Calculated properties

r2SCAN with spin-orbit coupling, self-consistent predicts that Fe6C in C2/m, No. 12 has a self-consistent r2SCAN magnetocrystalline anisotropy constant K of 0.11 MJ/m³ and a magnetocrystalline anisotropy energy (MAE) per magnetic atom from self-consistent r²SCAN calculations of 0.009 meV.
r2SCAN meta-GGA gives FeCo5Ga6 in Immm, No. 71 a theoretical density of 9.05 g/cc, a decomposition energy (negative if stable) of 73 meV/atom, a cohesive energy per atom of 3.92 eV/atom and an electronic density of states at the Fermi level N(EF) of 0.30 per eV per atom.
a test of r2SCAN+U's magnetic order (no splitting calculated) predicts that Cu2Ni5O8 in I4/m, No. 87 (remark: not an altermagnet) has a HSE06-calculated average altermagnetic (AM) splitting of opposite-spin bands of 0.000 eV.
HSE06 hybrid DFT gives TiGeMoO6 in Pc, No. 7 a cell volume per atom of 10.2 A^3/atom.
r2SCAN meta-GGA gives Ti2MnFeRuCu in P4/nmm, No. 129 a theoretical density of 7.44 g/cc, a decomposition energy (negative if stable) of 82 meV/atom, a cohesive energy per atom of 4.89 eV/atom and an electronic density of states at the Fermi level N(EF) of 0.51 per eV per atom.
r2SCAN meta-GGA gives FeNi2Ge2As in Pnma, No. 62 a decomposition energy (negative if stable) of 46 meV/atom and an electronic density of states at the Fermi level N(EF) of 0.38 per eV per atom.
r2SCAN meta-GGA gives MnPdGe2 in P2/m, No. 10 a ΔHf of -0.19 eV/atom.
r2SCAN meta-GGA gives ordered Sn0.25Si0.75 in R-3m, No. 166 a cell volume per atom of 23.5 A^3/atom.
r2SCAN meta-GGA predicts that Nb5B3 in Cmmm, No. 65 has a cell volume per atom of 13.2 A^3/atom.
r2SCAN+rVV10 predicts that λ-Ta2O5 in Pbam has a magnetic moment per atom of 0.00 μB per atom.
HSE06 with spin-orbit coupling gives Cs2Ag2CdAs2 in C2/m a calculated energy band gap of 2.23 eV.
r2SCAN+U predicts that Fe2Ga2VO8 in Cm has an E(lowest collinear) − E(spin spiral) of 4.8 meV per magnetic atom, a spin-spiral rotation angle per unit length of 415 ° per nm, a spin-spiral period of 9 Å and a deviation from collinearity of the nearest mutually rotated spins in the spin spiral of 54 °.
r2SCAN meta-GGA gives Sc3B4 in Immm a cell volume per atom of 12.0 A^3/atom.
r2SCAN meta-GGA gives Ru3Rh in P63/mmc, No. 194 a calculated energy band gap of 0.00 eV.
r2SCAN+U+rVV10 predicts that Cs3MoF8 in I-42m has a bulk modulus K of 36 GPa.
r2SCAN meta-GGA gives thorium monocarbide in R-3m, No. 166 a cell volume per atom of 19.1 A^3/atom. Experiment gives ThC (Fm-3m) a volume of 24.46 Å³/atom (diffraction).